## Ra2TeF2 (space group I4/mmm), (100) surface, 8.9 Å film
HSE12s results
CBM depth below vacuum: 1.71 eV

## AgSeO3 (space group P21/m)
optB86b-vdW results
electronic density of states near the Fermi level (within about 0.2 eV): 0.708 states/eV per atom

## La2Zn5Sn (space group P21/m), neutral La interstitial, 32-atom cell
r²SCAN results
maximum host-atom displacement Δr_max: 0.862 Å

## Zr3IrN (space group #63), neutral point defect V_Zr (14-fold site), periodic cell with 30 atoms
r2SCAN+SOC results
electronic density of states near the Fermi level (within about 0.4 eV): 0.621 states/eV per atom

## Mg3Au2In(1 1 0) (space group #26), 11.9 Å thick film
HSE results
remark: doubtful: it includes the strain energy of another functional's geometry
γ_surf: 1.00 J/m^2

## Sc4FeGa, (010) film, about 12 Å thick (on the ordered crystal's own axes), with Ti for the outermost Sc
r²SCAN results
electronic density of states near the Fermi level (within about 0.2 eV): 0.921 states/eV per atom

## Ti2Ni3Cu3 (space group R32), (10-10) surface, 3.9 Å film
HISS results
remark: doubtful: it includes the strain energy of another functional's geometry
γ_surf: 2.07 J/m^2

## Ta2Se (space group #129)
r2SCAN+D3(BJ) results
lattice constant a: 3.364 Å
c: 9.905 Å
experimental value: a = 3.375, c = 9.832 Å

## SrZn2P2 (space group I4/mmm)
GGA-PBEsol results
elastic tensor component C44: 8.88 GPa
Hill-averaged Poisson ratio: 0.339

## Ga4Se3S (space group Cm), sheet, 2 layers
PET-OMat-S+D3(BJ) (machine-learned potential) results
energy of cleavage: 0.31 J/m^2

## ScInAl2N4 (space group Pmm2)
M08-HX results
calculated widest band gap in the vicinity of the Fermi level: 5.630 eV
calculated gap between the highest occupied and lowest unoccupied levels: 5.630 eV

## InSiTe3 (space group P-31m), Bi substituting for Si, 16.7% Bi
HSE06+D3(BJ) results
calculated gap between the highest occupied and lowest unoccupied levels: 0.000 eV

## CaMgSbI (space group #166), freestanding sheet, 1 layer thick
r2SCAN+D3(BJ) results
electron band mass: 0.27 m₀

## Ta4NbVN6 (space group #174), neutral point defect Va_Ta (site 2 of 3), periodic cell with 36 atoms
r2SCAN-L results
electronic density of states near the Fermi level (within about 0.4 eV): 0.246 states/eV per atom

## Zr3Pd4 (space group #148), point defect Pt_Pd (site 2 of 3), site fraction 1/16
r2SCAN-L results
remark: doubtful: it includes the strain energy of another functional's geometry
energy of substitution: -0.67 eV

## wolframite-type MgMoO4 (space group P2/c)
HSE results
calculated widest band gap in the vicinity of the Fermi level: 3.924 eV
calculated gap between the highest occupied and lowest unoccupied levels: 3.924 eV
experimental value: MgMoO4 (C2/m): optical gap 4.97 eV (the energy at which the edge's Urbach tails converge, from 100 to 500 K, by optical absorption, on a single crystal)

## Hf2Co2In(1 0 0) (space group #127), 7.1 Å thick film
GGA-PBEsol results
work function: 3.78 eV

## Sr7Pd2Ag2 (space group #44), neutral point defect V_Ag (8-fold site), periodic cell with 33 atoms
r²SCAN results
average outward displacement of the defect's nearest neighbors: 0.043 Å
maximum host-atom displacement Δr_max: 0.076 Å

## Ti2MoAl, (110) film, about 14 Å thick, with Nb for the outermost Ti
GGA-PBEsol results
electronic density of states near the Fermi level (within about 0.2 eV): 0.817 states/eV per atom

## BaAgF5 (space group #2)
HSEsol results
calculated widest band gap in the vicinity of the Fermi level: 4.590 eV
calculated gap between the highest occupied and lowest unoccupied levels: 3.112 eV

## double perovskite Cs2AgAuCl6(1 0 0) (space group #139), 10.8 Å thick film
r²SCAN results
ionization energy: 6.39 eV

## Sr2RhPtN (space group #123)
vdW-DF3-opt1 results
remark: doubtful: it includes the strain energy of another functional's geometry
ΔEf: -0.71 eV per atom

## TlCuTiTe3 (space group #2), neutral point defect Te_Ti, 36-atom host supercell, chemical potentials taken from the elemental phases
r²SCAN results
defect formation enthalpy ΔHf: 3.18 eV

## HgCd2(0 0 1) (space group #139), 8.7 Å thick film
DFT-LDA results
remark: doubtful
electronic density of states near the Fermi level (within about 0.2 eV): 0.320 states/eV per atom